PET-OMat-S (machine-learned potential) run on wurtzite indium monoantimonide (space group P63mc), +0.8% uniaxial strain along [1-100] finished: volume = 36.7 Å³ per atom [experiment: unstrained InSb (F-43m): volume = 34.12 Å³/atom (diffraction)]
PBE run on orthorhombic Ba2TiPbO6 (space group Amm2) finished: mean electron mass = 0.51 electron masses